Relaxed structures from a DFT study of Re on Si's site in ZrSiO4 (I41/amd)

They can include metastable forms and reference structures, such as a clean host or a free molecule. Learned potentials proposed many of the starting structures, and made any amorphous part.

A periodic cell (O64ReSi15Zr16, charge -1, net moment 4 μB), relaxed in HSE06 with forces of up to 0.20 eV/Å left:
96
Lattice="6.6226 -6.6226 5.988 6.6226 6.6226 5.988 -6.6226 -6.6226 5.988" pbc="T T T"
O -1.19 -1.584 2.632
O 1.234 -1.632 2.691
Si -0.002 -1.634 3.74
Zr 3.29 1.627 3.808
O 3.328 -2.889 4.186
O 3.369 -0.464 4.155
O -0.01 -2.877 4.794
O -0.098 -0.471 4.87
Zr 0 -4.969 5.238
Si 3.309 -1.659 5.241
O 4.497 -5.066 5.609
O -4.497 -4.87 5.61
O -2.09 -4.958 5.687
O 2.09 -4.978 5.686
O 4.548 1.648 5.682
O 2.119 1.697 5.79
O 2.077 -1.641 6.293
O 4.506 -1.6 6.325
Si -3.335 -4.967 6.741
Si 3.335 -4.969 6.74
Zr -0.021 -1.67 6.719
Zr 6.596 -1.679 6.673
Zr 6.651 4.988 6.673
O 6.935 -6.251 6.842
O 6.311 -3.685 6.842
Si 3.36 1.669 6.792
O 0.003 -6.175 7.142
O -0.002 -3.76 7.142
O 6.615 0.436 7.168
O 6.63 2.873 7.169
O -3.336 -6.202 7.79
O 3.384 -6.158 7.847
O -3.384 -3.777 7.847
O 3.336 -3.734 7.79
O 3.354 0.447 7.857
O 3.391 2.894 7.851
Zr -3.31 -8.281 8.23
Zr 3.337 -8.254 8.235
Si 0 -4.967 8.231
Re 6.623 -4.968 8.234
Zr 3.309 -1.655 8.234
Si 6.623 1.655 8.239
O -1.207 -8.236 8.611
O 1.239 -8.198 8.617
O -1.24 -1.738 8.617
O 1.208 -1.7 8.611
O 7.813 -1.73 8.621
O 5.389 -1.681 8.679
O -1.22 -4.976 9.299
O 1.22 -4.96 9.299
O 5.413 1.657 9.326
O 7.832 1.653 9.326
O 7.906 -5.28 9.627
O 5.341 -4.656 9.626
Si 0.015 -8.23 9.676
Si -0.014 -1.705 9.675
Si 6.624 -1.68 9.728
Zr 9.919 1.634 9.749
Zr 3.334 -4.94 9.797
Zr 3.327 1.675 9.751
O 3.336 -9.464 10.133
O 3.255 -2.849 10.143
O 9.909 -0.472 10.134
O 3.319 -7.044 10.169
O 9.927 -2.891 10.169
O 3.296 -0.424 10.175
O 0.042 -9.472 10.677
O -0.043 -0.465 10.678
O -0.007 -7.042 10.786
O 0.006 -2.893 10.786
O 6.633 -0.435 10.781
O 6.721 -2.843 10.858
Zr 0 -11.591 11.142
Si 3.303 -8.27 11.228
Zr 0 -4.967 11.227
Si 3.314 -1.654 11.229
Si 9.943 -1.665 11.228
Zr 6.622 -4.969 11.315
O 2.074 -4.961 11.671
O 4.504 -5.01 11.779
O 2.077 -8.287 12.286
O 4.496 -8.305 12.322
O 2.117 -1.713 12.312
O 4.546 -1.672 12.281
O 8.749 -1.631 12.323
O 11.169 -1.649 12.287
Zr 6.643 -1.641 12.704
Si 3.263 -4.982 12.78
O 6.621 -6.201 13.175
O 6.626 -3.735 13.175
O 3.23 -6.207 13.839
O 3.268 -3.761 13.846
Zr 3.286 -8.304 14.221
Si 6.623 -4.968 14.222
O 5.39 -4.97 15.269
O 7.856 -4.965 15.269

A periodic cell (O64ReSi15Zr16, charge -3), relaxed in HSE06:
96
Lattice="6.6226 -6.6226 5.988 6.6226 6.6226 5.988 -6.6226 -6.6226 5.988" pbc="T T T"
O -1.217 -1.682 2.657
O 1.226 -1.65 2.705
Si -0.013 -1.655 3.745
Zr 3.243 1.624 3.765
O 3.258 -2.891 4.179
O 3.398 -0.47 4.151
O 0.01 -2.872 4.819
O -0.102 -0.433 4.8
Zr -0.03 -4.972 5.222
Si 3.291 -1.662 5.242
O 2.033 -5.144 5.538
O -4.526 -4.972 5.657
O -2.11 -4.975 5.673
O 4.438 -4.931 5.699
O 2.173 1.638 5.732
O 4.58 1.631 5.695
O 2.04 -1.486 6.237
O 4.497 -1.74 6.325
Si -3.333 -4.982 6.747
Si 3.152 -4.951 6.71
Zr 6.623 -1.713 6.73
Zr 0.014 -1.647 6.748
Zr 6.627 5.031 6.727
Si 3.388 1.613 6.789
O 6.691 -6.224 7.102
O -0.06 -3.762 7.149
O 6.607 -3.699 7.072
O 6.63 0.443 7.144
O -0.019 -6.185 7.163
O 6.617 2.889 7.157
O 2.654 -3.645 7.49
O -3.292 -6.21 7.8
O 3.191 -6.17 7.783
O -3.345 -3.764 7.817
O 3.349 2.858 7.836
O 3.364 0.397 7.856
Zr -3.318 -8.285 8.244
Zr 3.315 -8.262 8.237
Zr 3.368 -1.855 8.235
Si 6.618 1.66 8.207
Si -0.014 -4.967 8.25
O -1.217 -8.284 8.65
Re 6.069 -4.992 8.599
O 4.64 -3.832 8.586
O 1.214 -1.631 8.633
O 1.22 -8.262 8.652
O -1.219 -1.689 8.659
O 7.868 -1.665 8.674
O 5.439 -1.482 8.665
O -1.246 -4.958 9.305
O 1.178 -5.015 9.345
O 5.417 1.665 9.315
O 7.842 1.658 9.263
O 7.889 -5.16 9.423
Si 0.001 -8.279 9.723
Zr 3.441 -4.966 9.744
Si 0.014 -1.657 9.72
Si 6.637 -1.645 9.732
Zr 3.293 1.613 9.732
Zr 9.927 1.633 9.73
O 3.343 -7.113 10.137
O 9.958 -0.471 10.136
O 3.307 -9.525 10.158
O 3.154 -2.853 10.201
O 9.928 -2.89 10.166
O 3.312 -0.431 10.198
O 0.017 -9.507 10.764
O -0.023 -7.082 10.81
O 0.017 -2.864 10.8
O -0.015 -0.437 10.779
O 6.633 -0.429 10.816
O 6.642 -2.823 10.855
Si 3.322 -8.307 11.224
Zr 0.028 -4.97 11.218
Zr 6.733 -4.95 11.244
Si 9.931 -1.67 11.228
Si 3.282 -1.645 11.251
Zr -0.019 -11.582 11.353
O 4.543 -4.944 11.646
O 2.088 -4.995 11.703
O 2.108 -8.278 12.301
O 4.528 -8.314 12.312
O 4.521 -1.683 12.303
O 8.717 -1.671 12.304
O 11.137 -1.648 12.307
O 2.099 -1.641 12.355
Si 3.331 -4.974 12.724
Zr 6.619 -1.654 12.728
O 6.58 -6.197 13.198
O 6.627 -3.73 13.211
O 3.35 -6.197 13.801
O 3.329 -3.76 13.809
Zr 3.316 -8.304 14.219
Si 6.61 -4.969 14.261
O 5.39 -4.963 15.334
O 7.844 -4.981 15.307

A periodic cell (O64ReSi15Zr16, charge -3, net moment 2 μB), relaxed in HSE06 with forces of up to 0.21 eV/Å left:
96
Lattice="6.6226 -6.6226 5.988 6.6226 6.6226 5.988 -6.6226 -6.6226 5.988" pbc="T T T"
O -1.224 -1.692 2.684
O 1.219 -1.643 2.71
Si -0.01 -1.667 3.762
Zr 3.243 1.628 3.772
O 3.255 -2.891 4.179
O 3.389 -0.47 4.156
O 0.018 -2.909 4.812
O -0.043 -0.504 4.885
Zr -0.03 -4.98 5.23
Si 3.295 -1.664 5.247
O 2.039 -5.161 5.542
O -4.529 -4.996 5.656
O -2.114 -4.984 5.675
O 4.447 -4.916 5.695
O 2.157 1.632 5.733
O 4.571 1.636 5.694
O 4.51 -1.743 6.318
O 2.064 -1.499 6.266
Si -3.337 -4.984 6.748
Si 3.161 -4.951 6.705
Zr 6.632 -1.695 6.697
Zr 6.616 5.022 6.742
Zr 0.027 -1.664 6.761
Si 3.375 1.612 6.785
O 6.686 -3.653 6.993
O 6.626 -6.235 7.137
O -0.057 -3.775 7.15
O 6.636 0.46 7.131
O -0.019 -6.195 7.163
O 6.613 2.897 7.169
O 2.666 -3.649 7.488
O -3.31 -6.206 7.81
O 3.249 -6.157 7.79
O -3.344 -3.762 7.813
O 3.341 2.856 7.835
O 3.359 0.398 7.856
Zr -3.326 -8.281 8.249
Zr 3.316 -8.269 8.242
Zr 3.373 -1.856 8.237
Si 6.616 1.661 8.211
Si -0.014 -4.979 8.251
O -1.223 -8.267 8.628
O 1.219 -8.25 8.631
Re 6.076 -4.947 8.573
O 4.643 -3.788 8.619
O 1.219 -1.631 8.647
O -1.215 -1.688 8.668
O 7.874 -1.658 8.672
O 5.448 -1.454 8.651
O -1.245 -4.962 9.306
O 1.183 -5.018 9.341
O 7.842 1.647 9.266
O 5.414 1.652 9.316
O 7.886 -5.1 9.435
Si -0.003 -8.259 9.696
Si 0.015 -1.649 9.731
Si 6.638 -1.636 9.723
Zr 3.293 1.607 9.731
Zr 9.926 1.632 9.731
Zr 3.447 -4.968 9.76
O 3.339 -7.117 10.134
O 9.968 -0.47 10.139
O 3.3 -9.531 10.162
O 3.134 -2.856 10.212
O 9.935 -2.891 10.166
O 3.31 -0.436 10.196
O 0.007 -9.495 10.715
O -0.023 -7.069 10.792
O 0.012 -2.859 10.809
O 6.617 -2.851 10.807
O -0.01 -0.429 10.796
O 6.635 -0.44 10.823
Si 3.328 -8.309 11.225
Zr 0.024 -4.961 11.216
Zr 6.695 -5.017 11.222
Si 9.934 -1.672 11.228
Zr -0.017 -11.555 11.333
Si 3.268 -1.645 11.254
O 2.086 -4.993 11.702
O 4.537 -4.953 11.655
O 2.115 -8.262 12.297
O 4.533 -8.324 12.313
O 4.51 -1.682 12.3
O 8.714 -1.673 12.296
O 11.134 -1.656 12.317
O 2.087 -1.629 12.363
Si 3.322 -4.975 12.731
Zr 6.61 -1.666 12.71
O 6.577 -6.201 13.209
O 6.62 -3.736 13.194
O 3.349 -6.196 13.806
O 3.322 -3.757 13.81
Zr 3.323 -8.303 14.219
Si 6.607 -4.967 14.256
O 5.389 -4.956 15.333
O 7.842 -4.973 15.305

A periodic cell (O64ReSi15Zr16, charge -2, net moment 1 μB), relaxed in HSE06:
96
Lattice="6.6226 -6.6226 5.988 6.6226 6.6226 5.988 -6.6226 -6.6226 5.988" pbc="T T T"
O -1.164 -1.846 2.659
O 1.258 -1.636 2.67
Si 0.03 -1.669 3.73
Zr 3.312 1.687 3.767
O 3.35 -2.837 4.142
O 3.332 -0.413 4.166
O 0.036 -2.864 4.832
O 0.018 -0.447 4.808
Zr -0.012 -4.95 5.221
Si 3.327 -1.632 5.231
O 2.058 -4.813 5.543
O 4.473 -5.005 5.69
O -4.518 -4.94 5.66
O -2.096 -4.949 5.669
O 2.189 1.682 5.724
O 4.596 1.686 5.681
O 2.109 -1.626 6.304
O 4.533 -1.639 6.311
Si 3.188 -4.971 6.699
Si -3.318 -4.945 6.745
Zr 6.637 -1.66 6.717
Zr 0.01 -1.643 6.724
Zr 6.642 5.009 6.716
Si 3.403 1.705 6.779
O -0.016 -6.159 7.146
O 6.63 -6.231 7.051
O 6.662 -3.681 7.112
O 6.656 2.873 7.127
O 0.005 -3.735 7.153
O 6.636 0.439 7.152
O 2.748 -6.232 7.587
O -3.322 -6.163 7.814
O 3.271 -3.751 7.77
O -3.284 -3.725 7.813
O 3.371 0.468 7.833
O 3.375 2.924 7.844
Zr -3.288 -8.25 8.219
Zr 3.376 -8.115 8.238
Si 0.02 -4.949 8.239
Zr 3.33 -1.649 8.23
Si 6.638 1.668 8.206
Re 6.194 -4.927 8.534
O 1.23 -8.305 8.628
O 1.236 -1.665 8.636
O -1.2 -1.644 8.634
O 5.424 -1.619 8.643
O -1.199 -8.239 8.651
O 4.758 -6.072 8.685
O 7.861 -1.646 8.678
O -1.209 -4.967 9.299
O 1.212 -4.891 9.336
O 5.436 1.665 9.309
O 7.862 1.67 9.261
O 7.909 -4.819 9.445
Si 0.03 -8.272 9.716
Zr 3.425 -4.967 9.702
Si 0.018 -1.648 9.708
Si 6.631 -1.635 9.729
Zr 3.317 1.702 9.731
Zr 9.944 1.684 9.713
O 3.361 -2.822 10.123
O 10.024 -2.837 10.144
O 3.332 -9.492 10.179
O 3.153 -7.077 10.182
O 3.321 -0.405 10.151
O 9.908 -0.413 10.15
O 0 -9.487 10.786
O 0.037 -7.057 10.792
O 6.567 -2.861 10.786
O -0.009 -2.844 10.799
O 0.035 -0.42 10.751
O 6.648 -0.421 10.803
Si 3.293 -8.279 11.24
Zr 0.056 -4.949 11.211
Si 3.34 -1.629 11.214
Si 9.937 -1.633 11.225
Zr -0.001 -11.597 11.303
Zr 6.745 -4.951 11.269
O 4.563 -4.983 11.609
O 2.114 -4.938 11.677
O 8.694 -1.761 12.243
O 2.109 -8.296 12.346
O 4.535 -8.243 12.289
O 2.126 -1.656 12.29
O 4.549 -1.616 12.3
O 11.141 -1.559 12.311
Si 3.359 -4.954 12.701
Zr 6.652 -1.643 12.733
O 6.646 -6.189 13.191
O 6.606 -3.732 13.183
O 3.352 -6.167 13.79
O 3.376 -3.734 13.783
Zr 3.322 -8.263 14.224
Si 6.633 -4.956 14.25
O 5.416 -4.962 15.325
O 7.862 -4.946 15.303

A periodic cell (O64ReSi15Zr16, charge +3), relaxed in DD-RSH-CAM with forces of up to 0.15 eV/Å left:
96
Lattice="6.6226 -6.6226 5.988 6.6226 6.6226 5.988 -6.6226 -6.6226 5.988" pbc="T T T"
O 1.207 -1.633 2.644
O -1.195 -1.654 2.652
Si 0.008 -1.639 3.736
Zr 3.499 1.656 3.764
O 3.329 -2.863 4.161
O 3.334 -0.434 4.164
O 0.012 -0.355 4.739
O 0.011 -2.832 4.826
Zr 0.004 -4.966 5.237
Si 3.325 -1.65 5.236
O -2.159 -4.967 5.63
O 2.13 -4.966 5.653
O 4.596 -4.967 5.704
O 2.123 1.656 5.651
O 4.559 1.656 5.67
O -4.662 -4.966 5.813
O 2.112 -1.645 6.311
O 4.543 -1.642 6.308
Si -3.33 -4.966 6.745
Si 3.331 -4.966 6.733
Zr 0.009 -1.688 6.737
Zr 6.634 -1.482 6.705
Si 3.328 1.656 6.735
Zr 6.633 4.795 6.705
O 0 -6.168 7.132
O -0.001 -3.764 7.132
O 6.566 -6.281 7.173
O 6.562 -3.65 7.174
O 6.638 0.478 7.159
O 6.638 2.835 7.159
O -3.294 -6.169 7.831
O 3.344 -6.166 7.823
O -3.293 -3.764 7.831
O 3.346 -3.767 7.823
O 3.336 0.454 7.813
O 3.336 2.859 7.813
Zr -3.294 -8.282 8.231
Zr 3.315 -8.283 8.228
Si 0.01 -4.966 8.196
Re 6.621 -4.966 8.226
Zr 3.315 -1.649 8.228
Si 6.637 1.656 8.261
O -1.194 -8.265 8.641
O 1.214 -8.259 8.64
O -1.194 -1.667 8.641
O 1.214 -1.675 8.64
O 5.427 -1.654 8.64
O 7.83 -1.678 8.632
O -1.16 -4.966 9.308
O 1.196 -4.966 9.292
O 5.335 -4.97 9.319
O 7.958 -4.965 9.253
O 5.429 1.656 9.32
O 7.833 1.657 9.33
Si 0.011 -8.271 9.716
Si 0.011 -1.661 9.716
Si 6.631 -1.671 9.723
Zr 3.361 1.656 9.705
Zr 9.911 1.656 9.725
Zr 3.152 -4.966 9.755
O 3.298 -9.493 10.149
O 3.31 -7.059 10.15
O 3.31 -2.873 10.15
O 3.298 -0.439 10.15
O 9.951 -0.446 10.149
O 9.957 -2.876 10.152
O 6.633 -2.956 10.726
O 0.01 -9.477 10.798
O 0.013 -7.044 10.788
O 0.012 -2.889 10.788
O 0.01 -0.456 10.798
O 6.634 -0.479 10.815
Zr -0.001 -11.589 11.024
Si 3.316 -8.277 11.223
Zr 0.014 -4.966 11.223
Si 3.316 -1.655 11.223
Si 9.947 -1.659 11.224
Zr 6.631 -4.967 11.426
O 2.09 -4.966 11.656
O 4.522 -4.966 11.658
O 2.1 -8.27 12.298
O 4.532 -8.265 12.295
O 2.1 -1.663 12.298
O 4.532 -1.667 12.295
O 8.734 -1.665 12.299
O 11.165 -1.667 12.296
Si 3.313 -4.966 12.735
Zr 6.632 -1.622 12.725
O 6.642 -6.175 13.16
O 6.642 -3.757 13.159
O 3.3 -6.172 13.808
O 3.301 -3.761 13.808
Zr 3.328 -8.273 14.219
Si 6.639 -4.966 14.22
O 5.423 -4.966 15.269
O 7.844 -4.966 15.287

A periodic cell (O64ReSi15Zr16, charge +2, net moment 1 μB), relaxed in DD-RSH-CAM with forces of up to 0.32 eV/Å left:
96
Lattice="6.6226 -6.6226 5.988 6.6226 6.6226 5.988 -6.6226 -6.6226 5.988" pbc="T T T"
O -1.189 -1.618 2.646
O 1.214 -1.645 2.666
Si 0.005 -1.645 3.743
Zr 3.441 1.651 3.77
O 3.329 -2.867 4.169
O 3.337 -0.44 4.164
O -0.001 -2.85 4.82
O -0.024 -0.405 4.795
Zr 0.005 -4.967 5.239
Si 3.32 -1.652 5.239
O -2.112 -4.961 5.657
O 2.122 -4.973 5.658
O 4.567 -4.996 5.682
O -4.557 -4.937 5.683
O 2.119 1.658 5.687
O 4.546 1.654 5.674
O 2.105 -1.643 6.308
O 4.532 -1.635 6.314
Si -3.317 -4.966 6.735
Si 3.327 -4.968 6.734
Zr 0.001 -1.684 6.728
Zr 6.623 -1.532 6.707
Zr 6.633 4.844 6.707
Si 3.329 1.658 6.755
O 0.006 -6.171 7.143
O 6.767 -6.249 7.078
O 0.005 -3.763 7.142
O 6.486 -3.684 7.079
O 6.629 0.466 7.162
O 6.628 2.846 7.162
O -3.315 -6.175 7.811
O 3.355 -6.161 7.831
O -3.344 -3.772 7.831
O 3.327 -3.758 7.811
O 3.333 0.453 7.83
O 3.34 2.866 7.826
Zr -3.302 -8.282 8.233
Zr 3.318 -8.276 8.232
Si 0.005 -4.967 8.209
Re 6.628 -4.967 8.233
Zr 3.312 -1.651 8.233
Si 6.628 1.656 8.256
O -1.197 -8.262 8.636
O 1.216 -8.255 8.639
O -1.205 -1.679 8.639
O 1.208 -1.672 8.636
O 7.822 -1.694 8.634
O 5.419 -1.665 8.655
O -1.185 -4.966 9.303
O 1.196 -4.967 9.303
O 5.424 1.657 9.323
O 7.832 1.655 9.323
O 7.911 -5.108 9.386
O 5.346 -4.827 9.388
Si 0.007 -8.266 9.71
Si 0.003 -1.668 9.71
Si 6.629 -1.666 9.731
Zr 3.345 1.66 9.738
Zr 9.911 1.651 9.738
Zr 3.193 -4.962 9.758
O 3.316 -9.477 10.145
O 9.94 -0.457 10.144
O 3.309 -7.053 10.159
O 3.296 -2.87 10.152
O 9.947 -2.88 10.159
O 3.304 -0.443 10.157
O 0.008 -9.476 10.778
O 0.004 -7.048 10.791
O 0.007 -2.885 10.792
O 6.658 -2.906 10.783
O 0.002 -0.458 10.778
O 6.634 -0.461 10.808
Zr 0.005 -11.59 11.072
Si 3.311 -8.272 11.227
Zr 0.006 -4.967 11.227
Si 3.314 -1.658 11.227
Si 9.945 -1.661 11.227
Zr 6.628 -4.967 11.382
O 2.087 -4.966 11.662
O 4.514 -4.97 11.675
O 2.092 -8.27 12.295
O 4.515 -8.278 12.309
O 2.102 -1.676 12.302
O 4.529 -1.669 12.296
O 8.741 -1.656 12.309
O 11.164 -1.663 12.295
Si 3.304 -4.969 12.743
Zr 6.633 -1.628 12.716
O 6.627 -6.174 13.157
O 6.63 -3.759 13.157
O 3.293 -6.177 13.814
O 3.3 -3.764 13.818
Zr 3.315 -8.28 14.221
Si 6.628 -4.967 14.221
O 5.42 -4.968 15.284
O 7.836 -4.965 15.285

A periodic cell (O64ReSi15Zr16, charge +1, net moment 2 μB), relaxed in DD-RSH-CAM with forces of up to 0.16 eV/Å left:
96
Lattice="6.6226 -6.6226 5.988 6.6226 6.6226 5.988 -6.6226 -6.6226 5.988" pbc="T T T"
O -1.201 -1.619 2.658
O 1.202 -1.619 2.659
Si 0 -1.645 3.742
Zr 3.397 1.655 3.784
O 3.313 -2.859 4.164
O 3.329 -0.439 4.17
O 0 -2.859 4.81
O -0.001 -0.433 4.822
Zr 0 -4.968 5.238
Si 3.315 -1.652 5.24
O -4.528 -4.968 5.656
O -2.104 -4.967 5.668
O 2.105 -4.969 5.668
O 4.529 -4.968 5.657
O 2.122 1.654 5.723
O 4.543 1.655 5.68
O 2.108 -1.653 6.315
O 4.527 -1.642 6.311
Si -3.318 -4.968 6.737
Si 3.318 -4.968 6.737
Zr 0 -1.677 6.724
Zr 6.623 -1.58 6.696
Zr 6.623 4.89 6.696
Si 3.336 1.655 6.771
O 6.623 -6.239 6.975
O 6.623 -3.696 6.975
O 0 -6.172 7.143
O 0.001 -3.763 7.143
O 6.623 0.456 7.166
O 6.622 2.854 7.166
O -3.342 -6.17 7.82
O 3.343 -6.17 7.822
O -3.344 -3.766 7.822
O 3.342 -3.765 7.82
O 3.345 0.444 7.838
O 3.345 2.866 7.838
Zr -3.314 -8.275 8.234
Zr 3.315 -8.275 8.234
Si 0 -4.968 8.215
Re 6.623 -4.967 8.245
Zr 3.315 -1.661 8.234
Si 6.623 1.655 8.251
O -1.21 -8.245 8.629
O 1.211 -8.245 8.63
O -1.21 -1.691 8.63
O 1.21 -1.69 8.629
O 5.42 -1.694 8.646
O 7.824 -1.694 8.645
O -1.197 -4.967 9.301
O 1.197 -4.968 9.302
O 5.419 1.654 9.324
O 7.827 1.655 9.324
O 5.335 -4.967 9.485
O 7.911 -4.97 9.485
Si 0 -8.253 9.698
Si 0 -1.683 9.698
Si 6.623 -1.668 9.73
Zr 3.332 1.655 9.745
Zr 9.914 1.655 9.745
Zr 3.226 -4.968 9.772
O 3.311 -9.481 10.151
O 3.296 -7.062 10.159
O 3.294 -2.873 10.158
O 9.95 -2.874 10.159
O 3.31 -0.454 10.152
O 9.935 -0.454 10.151
O -0.001 -9.467 10.746
O 0.001 -0.468 10.746
O 0 -7.048 10.79
O 0.001 -2.888 10.79
O 6.624 -2.88 10.81
O 6.623 -0.454 10.798
Zr 0 -11.591 11.107
Si 3.308 -8.275 11.228
Zr 0 -4.968 11.23
Si 3.308 -1.661 11.228
Si 9.938 -1.661 11.228
Zr 6.623 -4.968 11.356
O 2.08 -4.967 11.668
O 4.501 -4.967 11.711
O 2.095 -8.265 12.298
O 4.515 -8.277 12.304
O 2.096 -1.671 12.299
O 4.515 -1.66 12.303
O 8.731 -1.659 12.304
O 11.151 -1.67 12.298
Zr 6.623 -1.636 12.713
Si 3.287 -4.968 12.759
O 6.623 -6.18 13.163
O 6.623 -3.755 13.163
O 3.278 -6.179 13.826
O 3.278 -3.758 13.827
Zr 3.308 -8.283 14.222
Si 6.623 -4.968 14.225
O 5.409 -4.968 15.283
O 7.837 -4.968 15.283

A periodic cell (O64ReSi15Zr16, net moment 3 μB), relaxed in DD-RSH-CAM:
96
Lattice="6.6226 -6.6226 5.988 6.6226 6.6226 5.988 -6.6226 -6.6226 5.988" pbc="T T T"
O -1.201 -1.6 2.655
O 1.202 -1.6 2.656
Si 0 -1.639 3.74
Zr 3.337 1.655 3.805
O 3.307 -2.854 4.161
O 3.324 -0.439 4.175
O 0 -2.87 4.796
O -0.001 -0.468 4.858
Zr 0 -4.968 5.24
Si 3.315 -1.653 5.24
O -4.5 -4.967 5.622
O 4.5 -4.968 5.622
O -2.098 -4.968 5.684
O 2.098 -4.968 5.685
O 4.546 1.655 5.682
O 2.134 1.655 5.773
O 2.114 -1.661 6.319
O 4.529 -1.644 6.305
Si -3.328 -4.968 6.74
Si 3.329 -4.968 6.74
Zr 0.001 -1.679 6.717
Zr 6.622 -1.631 6.675
Zr 6.622 4.941 6.675
Si 3.359 1.655 6.79
O 6.624 -6.212 6.858
O 6.622 -3.723 6.858
O 0 -6.17 7.142
O 0 -3.766 7.141
O 6.623 0.447 7.169
O 6.623 2.863 7.169
O -3.367 -6.169 7.824
O 3.368 -6.169 7.825
O -3.368 -3.767 7.825
O 3.368 -3.766 7.824
O 3.371 0.439 7.851
O 3.371 2.87 7.851
Zr -3.321 -8.269 8.235
Zr 3.321 -8.269 8.233
Si 0 -4.968 8.224
Re 6.623 -4.967 8.235
Zr 3.321 -1.667 8.234
Si 6.623 1.655 8.244
O -1.215 -8.22 8.617
O 1.216 -8.22 8.617
O -1.215 -1.716 8.617
O 1.216 -1.716 8.617
O 5.421 -1.713 8.644
O 7.824 -1.713 8.643
O -1.208 -4.968 9.299
O 1.208 -4.968 9.299
O 5.421 1.655 9.327
O 7.825 1.655 9.326
O 5.378 -4.968 9.61
O 7.868 -4.97 9.61
Si 0 -8.232 9.678
Si 0 -1.704 9.678
Si 6.623 -1.674 9.728
Zr 3.286 -4.968 9.792
Zr 3.334 1.655 9.751
Zr 9.912 1.655 9.752
O 3.316 -9.476 10.149
O 3.316 -0.459 10.149
O 9.93 -0.459 10.149
O 3.299 -7.062 10.163
O 3.299 -2.874 10.163
O 9.946 -2.874 10.163
O 0 -9.457 10.695
O 0 -0.479 10.695
O 0 -7.045 10.787
O 0 -2.891 10.787
O 6.623 -2.845 10.846
O 6.623 -0.444 10.783
Zr 0 -11.59 11.102
Si 3.308 -8.275 11.228
Zr 0 -4.968 11.228
Si 3.308 -1.66 11.228
Si 9.938 -1.66 11.228
Zr 6.623 -4.968 11.353
O 2.077 -4.968 11.669
O 4.489 -4.968 11.761
O 2.094 -8.267 12.293
O 4.509 -8.284 12.307
O 2.094 -1.669 12.294
O 4.509 -1.652 12.307
O 8.737 -1.652 12.307
O 11.152 -1.669 12.293
Zr 6.623 -1.634 12.705
Si 3.264 -4.968 12.778
O 6.623 -6.191 13.176
O 6.623 -3.744 13.175
O 3.252 -6.183 13.839
O 3.252 -3.753 13.839
Zr 3.301 -8.289 14.223
Si 6.623 -4.968 14.222
O 5.399 -4.968 15.268
O 7.847 -4.968 15.269

A periodic cell (O64ReSi15Zr16, charge -1, net moment 2 μB), relaxed in DD-RSH-CAM with forces of up to 0.15 eV/Å left:
96
Lattice="6.6226 -6.6226 5.988 6.6226 6.6226 5.988 -6.6226 -6.6226 5.988" pbc="T T T"
O -1.197 -1.612 2.641
O 1.215 -1.606 2.674
Si -0.004 -1.641 3.735
Zr 3.292 1.647 3.818
O 3.316 -2.865 4.173
O 3.337 -0.45 4.169
O -0.001 -2.877 4.791
O -0.06 -0.493 4.873
Zr 0.001 -4.969 5.241
Si 3.313 -1.655 5.239
O 4.477 -5.027 5.608
O -4.476 -4.908 5.608
O -2.092 -4.968 5.688
O 2.091 -4.968 5.689
O 4.546 1.651 5.685
O 2.142 1.683 5.797
O 2.104 -1.652 6.307
O 4.517 -1.631 6.31
Si -3.327 -4.963 6.745
Si 3.327 -4.973 6.745
Zr -0.011 -1.679 6.717
Zr 6.613 -1.676 6.663
Zr 6.63 4.987 6.662
O 6.783 -6.213 6.807
O 6.463 -3.722 6.806
Si 3.37 1.663 6.801
O 0.003 -6.169 7.144
O -0.004 -3.767 7.143
O 6.616 0.445 7.165
O 6.631 2.866 7.166
O -3.362 -6.183 7.806
O 3.356 -6.165 7.84
O -3.356 -3.771 7.839
O 3.362 -3.753 7.806
O 3.369 0.443 7.857
O 3.385 2.881 7.858
Zr -3.319 -8.27 8.236
Zr 3.334 -8.257 8.231
Si 0 -4.968 8.232
Re 6.623 -4.967 8.234
Zr 3.32 -1.665 8.234
Si 6.623 1.655 8.236
O -1.212 -8.222 8.611
O 1.226 -8.206 8.611
O -1.225 -1.73 8.611
O 1.212 -1.714 8.611
O 7.819 -1.701 8.628
O 5.407 -1.707 8.662
O -1.211 -4.975 9.302
O 1.21 -4.961 9.302
O 5.422 1.658 9.325
O 7.824 1.652 9.324
Si 0.008 -8.221 9.668
O 7.868 -5.13 9.661
O 5.377 -4.81 9.662
Si -0.007 -1.715 9.668
Si 6.627 -1.672 9.723
Zr 3.331 -4.959 9.804
Zr 9.912 1.643 9.754
Zr 3.333 1.666 9.751
O 3.33 -9.464 10.14
O 9.916 -0.471 10.14
O 3.316 -7.057 10.17
O 3.287 -2.863 10.158
O 9.93 -2.879 10.17
O 3.307 -0.448 10.161
O 0.029 -9.449 10.671
O -0.027 -0.487 10.671
O -0.003 -7.045 10.783
O 0.004 -2.891 10.783
O 6.622 -0.437 10.779
O 6.681 -2.822 10.859
Zr -0.001 -11.591 11.119
Si 3.307 -8.274 11.228
Zr -0.001 -4.967 11.228
Si 3.31 -1.658 11.228
Si 9.939 -1.661 11.228
Zr 6.624 -4.968 11.336
O 2.077 -4.965 11.672
O 4.481 -4.995 11.784
O 2.089 -8.283 12.286
O 4.496 -8.297 12.317
O 2.106 -1.681 12.299
O 4.519 -1.661 12.296
O 11.157 -1.652 12.285
O 8.748 -1.638 12.315
Zr 6.635 -1.634 12.704
Si 3.253 -4.976 12.788
O 6.623 -6.195 13.179
O 6.622 -3.74 13.179
O 3.238 -6.193 13.845
O 3.254 -3.756 13.845
Zr 3.289 -8.302 14.225
Si 6.623 -4.968 14.222
O 5.395 -4.967 15.264
O 7.851 -4.968 15.265
